Formula; Symmetry; Case; Method; Remark; Result; experiment
orthorhombic MgZn2SeTe2; Imm2, No. 44; shear strain of +6.75% between the [100] and [010] directions; PBEsol; -; "energy difference ΔE with respect to the unstrained lattice 4.741 meV/atom; τ 0.820 GPa"; -
trigonal InAl5P4Bi2; P3m1, No. 156; -; HSE12s; -; theoretical energy gap 0.0 eV; -
orthorhombic BaAu2GeTe4; I222, No. 23; -; PBEsol; "doubtful: it relaxed to a cell whose proportions differ from the given one's by over 8%; without LO-TO splitting"; ω_max(Γ) 216 cm⁻¹; -
tetragonal aluminum monophosphide (AlP); P42/mnm, No. 136; -; PBEsol; -; cell volume per atom 21 Å³/atom; -
cubic ZnCd3O4; P-43m, No. 215; -; r2SCAN; -; theoretical energy gap 0.2 eV; ZnCd3O4 (alloy, Fm-3m): optical gap 2.8 eV
tetragonal NaScGeO4; I-4, No. 82; -; PBEsol; -; static dielectric constant κ 6; -
pyrite-type SiN2; -; +2.4% equibiaxial strain in (001), other strain components zero; r2SCAN; -; "energy difference ΔE with respect to the unstrained lattice 22.14 meV/atom; mean biaxial stress (tension positive) 19.00 GPa"; -
orthorhombic Sc3AlC; Cmmm, No. 65; -; HSE06; -; enthalpy of formation -0.6 eV per atom; -
Si4Ge3Sn; Cm; -1% biaxial strain in the (001) plane; SCAN+rVV10; -; density of states within about 0.2 eV of the Fermi energy 0.022 states/eV per atom; -
tetragonal CuNb2Sb3; P-4m2, No. 115; +1.5% uniaxial deformation along [001], cell otherwise fixed; r2SCAN; -; "density of states within about 0.2 eV of the Fermi energy 0.570 states/eV per atom; energy difference ΔE with respect to the unstrained lattice 3.203 meV/atom; axial stress under uniaxial loading (tensile positive) 3.328 GPa"; -
tetragonal LaTaAs; P4/nmm, No. 129; -; optB88-vdW; doubtful; density of states within about 0.2 eV of the Fermi energy 0.813 states/eV per atom; -
monoclinic AuAsO2; P21/m, No. 11; -; PBEsol; -; "crystal density 8.719 g/cm3; mean nearest-neighbour distance 1.918 angstrom; cell length a 6.118 angstrom; cell length b 3.061 angstrom; cell parameter along the c axis 6.647 angstrom; conventional-cell β 111.6 °"; -
NbPtAl2; P4/mmm; +0.75% uniaxial strain along [001]; LDA; -; theoretical energy gap 0.0 eV; -
trigonal WMo2S5Se; P3m1, No. 156; -; HISS; -; theoretical energy gap 0.9 eV; -
tetragonal Sr2TiNbO6; I4/m, No. 87; +3% uniaxial deformation along [110], cell otherwise fixed; r2SCAN; -; "density of states within about 0.2 eV of the Fermi energy 0.228 states/eV per atom; energy difference ΔE with respect to the unstrained lattice 10.67 meV/atom; axial stress under uniaxial loading (tensile positive) 8.679 GPa"; -
marcasite-type iron diselenide; -; at p = 8 GPa; r2SCAN; -; cell volume per atom 16 Å³/atom; FeSe2 (Pnnm) at ambient pressure: volume 16.61 Å³/atom (diffraction)
Zn2Ni3Si; R-3m; -; HSE06; -; theoretical energy gap 0.0 eV; -
cubic SrSnF6; Fm-3m, No. 225; -; HSE06+BSE; -; "binding energy of the lowest Q = 0 exciton 3.301 eV; E_opt (first bright exciton) 5.534 eV; refractive index at 589 nm including excitonic effects 1.422"; -
tetragonal Co4NiPd3Si4; I-42m, No. 121; -; HSE12; -; "density of states within about 0.4 eV of the Fermi energy 0.193 states/eV per atom; spin polarisation in the vicinity of the Fermi level 36.82 %; maximum atom-resolved spin moment 1.838 Bohr magnetons"; -
2H delafossite copper aluminum dioxide; -; -1.2% (11-20) biaxial strain; PBEsol; -; static dielectric constant κ 10; unstrained CuAlO2 (R-3m): static permittivity 5.5 (single crystal, along c, polarized infrared reflectance)
tetragonal MgCd2HgSe4; I-42m, No. 121; -2.4% (001) biaxial strain; HSE06; -; lowest optical phonon frequency at Γ (imaginary shown as negative) 36.03 cm⁻¹; -
triclinic InBr2Cl; P1, No. 1; -; rVV10; without LO-TO splitting; ω_max(Γ) 238 cm⁻¹; -
ZnCdAs4; P2/m; -; r2SCAN+rVV10; -; density of states within about 0.4 eV of the Fermi energy 0.378 states/eV per atom; -
trigonal GaAl2PAs2; P3m1, No. 156; +2.4% (0001) biaxial strain; PET-OMat-S (machine-learned potential); -; cell volume per atom 24 Å³/atom; -
Ti3TaAl2C2; P3m1; -; r2SCAN+D3(BJ)-ATM+SOC; -; cell volume per atom 14 Å³/atom; -
NaZnSeH; R-3m; -; r2SCAN+D4; without LO-TO splitting; ω_max(Γ) 1689 cm⁻¹; -
stannite Cu2HgGeS4; I-42m, No. 121; uniaxial strain ε = -2.25% along [110]; MACE-MPA-0 (machine-learned potential); -; "energy difference ΔE with respect to the unstrained lattice 2.363 meV/atom; axial stress under uniaxial loading (tensile positive) -1.634 GPa"; -
cubic Tl4SbBi3; P-43m, No. 215; -; LDA; -; cell volume per atom 38 Å³/atom; -
cubic inverse perovskite Ca3GeO; -; at p = 4 GPa; HSE06; -; theoretical energy gap 0.4 eV; Ca3GeO (Imma) at ambient pressure: band gap 0.8 eV (powder, diffuse reflectance)
hexagonal Pt3Sn; P63/mmc, No. 194; constrained to the Ni3Sn lattice; r2SCAN; -; intrinsic resistivity at 300 K 8 micro-ohm cm; Pt3Sn (Pm-3m): resistivity 162 μΩ cm (film, 60 nm, 295 K, DC transport on a Hall bar)
tetragonal Mg2NbPd3; P4/mmm, No. 123; -; MACE-MPA-0 (machine-learned potential); -; cell volume per atom 16 Å³/atom; -
gallium monoarsenide (GaAs); -; +1% (110) biaxial strain; SevenNet-0+D3(BJ) (machine-learned potential); -; "energy difference ΔE with respect to the unstrained lattice 1.542 meV/atom; mean biaxial stress (tension positive) 1.074 GPa"; -